Simulation summary

crystal & symmetry & system & observed & theory & remark & result \\
\hline
orthorhombic CsPbBr3 & Pnma & -1.5% biaxial strain in the (010) plane, other dimensions held & - & HSE06@PBE & - & theoretical bandgap 3.60 eV \\
Co$_7$Mo & #187 & - & - & DFT-PBEsol & - & Hill-averaged shear modulus G$_H$ 129.2 GPa; isotropic Young's modulus in the Voigt–Reuss–Hill (VRH) scheme 332.5 GPa; elastic tensor component C$_{11}$ 436.4 GPa; elastic tensor component C$_{12}$ 185.4 GPa; elastic tensor component C$_{13}$ 149.4 GPa; elastic tensor component C$_{33}$ 499.1 GPa \\
NiCo$_4$WSi$_9$ & #160 & -3.6% uniaxial strain along [1-100], other dimensions held & - & r2SCAN+rVV10 & - & density of states within about 0.4 eV of the Fermi energy 0.309 states/eV per atom \\
SnSc$_2$MgN$_4$ & #25 & - & - & DFT-HSE06 & - & theoretical bandgap 1.80 eV \\
Zn$_5$HgS$_5$Se & #156 & - & - & PET-MAD-S 1.6 (machine-learned potential) & - & elastic tensor component C$_{44}$ 22.87 GPa; Poisson's ratio (Hill) 0.323; longitudinal wave speed c$_L$ in a polycrystal 4.569 km/s; S-wave velocity of the polycrystalline material 2.336 km/s; Debye temperature from elastic constants 281.9 K \\
SnSiP$_2$ & #122 & on the lattice of ZnSiP2 & - & DFT-r2SCAN & - & density of states within about 0.2 eV of the Fermi energy 0.539 states/eV per atom \\
CsScH2P2O8 & P21/c & +3% uniaxial strain along [100] & - & r2SCAN+D3(BJ) & - & static ε$_r$ 7.9 \\
Zn$_3$Hg$_2$Se$_4$Te & #160 & at 4 GPa & - & DFT-HSE06 & - & volume 25.1 Å³ per atom \\
Cr$_2$Ta$_5$ & #166 & - & - & PBEsol+DMFT & - & highest long-lived on-site d-electron moment in the paramagnetic (PM) phase 0.303 Bohr magnetons; max. instantaneous d moment 1.919 Bohr magnetons; quasiparticle mass enhancement factor m*/m$_b$ 1.126 \\
Al$_2$NP & #160 & - & - & AK13 & - & optical transition energy (median) 6.471 eV \\
Fe2PdAl2B2 & Cmmm & - & - & r2SCAN-L & - & density of states within about 0.2 eV of the Fermi energy 0.337 states/eV per atom; electron spin polarization in an energy window around E$_F$ 11.01 %; maximum atom-resolved spin moment 1.295 Bohr magnetons \\
Sr2NbIrO6 & Fm-3m & - & - & DFT-PBEsol & - & incompressibility 197 GPa \\
Ni$_2$BC & #9 & - & - & DFT-HSE06 & doubtful: it includes the strain energy of another functional's geometry & energy relative to the ordered Amm2 structure 21.51 meV per atom \\
Pb$_3$Ag$_7$ & #12 & - & - & DFT-PBEsol & - & volume 20.0 Å³ per atom \\
RuNiF$_6$ & #149 & -3% uniaxial strain along [1-100], other dimensions held & - & DFT-PBEsol & - & net magnetization 0.50 Bohr magnetons per atom \\
CuAg$_3$S$_2$ & #88 & - & CuAg3S2 (I41/amd): volume 18.41 Å³/atom (diffraction) & PET-MAD-S 1.6 (machine-learned potential) & - & volume 19.2 Å³ per atom \\
USiS & P4/nmm & +2.4% biaxial strain in the (001) plane & - & DFT-r2SCAN & - & density of states within about 0.2 eV of the Fermi energy 0.970 states/eV per atom; electron spin polarization in an energy window around E$_F$ 81.85 %; maximum atom-resolved spin moment 2.232 Bohr magnetons \\
CoRh$_3$Ru$_4$ & #6 & +0.8% biaxial strain in the (001) plane & - & MACE-MPA-0 (machine-learned potential) & - & strain energy E$_s$ 3.358 meV per atom; mean biaxial stress (tension positive) 4.830 GPa \\
Zn$_3$Pb$_2$Mg$_2$S$_7$ & #8 & - & - & MACE-MPA-0 (machine-learned potential) & - & incompressibility 42 GPa \\
PtTe$_2$ & #164 & -2% biaxial strain in the (0001) plane & unstrained PtTe2 (CdI2 type (C6), P-3m1): a = 4.01, c = 5.2 Å; unstrained PtTe2 (moncheite, P-3m1): density 10.16 g/cm³ & DFT-r2SCAN & doubtful & c-axis length 5.844 Å; density ρ 9.393 g/cm3; out-of-plane strain normal to (0001) 6.662 % \\
Sc$_4$Y$_3$GdO$_{12}$ & #6 & - & - & DFT-PBEsol & - & net magnetization 0.35 Bohr magnetons per atom \\
Cu2ZnSnSe4 & I-42m & +2.25% shear strain between [110] and [001] & - & SG4 & - & strain energy E$_s$ 1.184 meV per atom; σ$_{shear}$ 0.746 GPa \\
Sb$_3$Ga$_3$N$_5$As & #156 & +1% biaxial strain in the (0001) plane, other dimensions held & - & r2SCAN+D3(BJ) & - & density of states within about 0.4 eV of the Fermi energy 0.212 states/eV per atom; strain energy E$_s$ 2.457 meV per atom; mean biaxial stress (tension positive) 2.509 GPa \\
FeHf$_3$ & #63 & - & - & LAK & doubtful: it includes the strain energy of another functional's geometry & ΔH$_f$ 0.17 eV atom⁻¹ \\